Calculated properties

Formula & Space group & experimental value & Method & Atomic volume [Å3/atom] \\
\hline
Hg$_2$CdO$_2$(SO$_4$) & P-1 & volume = 14.59 Å³/atom (diffraction) & r2SCAN+rVV10 & 14.4 \\
Cs$_2$Pd(IO$_3$)$_6$ & R-3 & - & r2SCAN meta-GGA & 17.1 \\
SrIn$_3$ & P6$_3$/mmc & - & GGA-PBEsol & 27.4 \\
LiHg$_3$ & P6$_3$/mmc & - & r2SCAN meta-GGA & 21.5 \\
Li$_3$Zn$_2$SbO$_6$ & C2/m & - & r2SCAN meta-GGA & 9.6 \\
Cu3Au-type VIr$_3$ & - & volume = 13.85 Å³/atom (diffraction) & r2SCAN meta-GGA & 13.8 \\
Mg$_{14}$FeSnSi$_8$O$_{32}$ & P-1 & - & r2SCAN+U & 10.7 \\
La2Pd4Cu3 & C2/m & - & r2SCAN meta-GGA & 17.7 \\
LiGe$_2$N$_3$ & Cmc2$_1$ & - & HSE06 hybrid DFT & 11.0 \\
β-zirconium nitride iodide & - & - & r2SCAN+rVV10 & 21.1 \\
YRhIn5 & P4/mmm & - & r2SCAN meta-GGA & 22.8 \\
ordered LiBr$_{0.5}$Cl$_{0.5}$ & P4/mmm & - & r2SCAN meta-GGA & 18.7 \\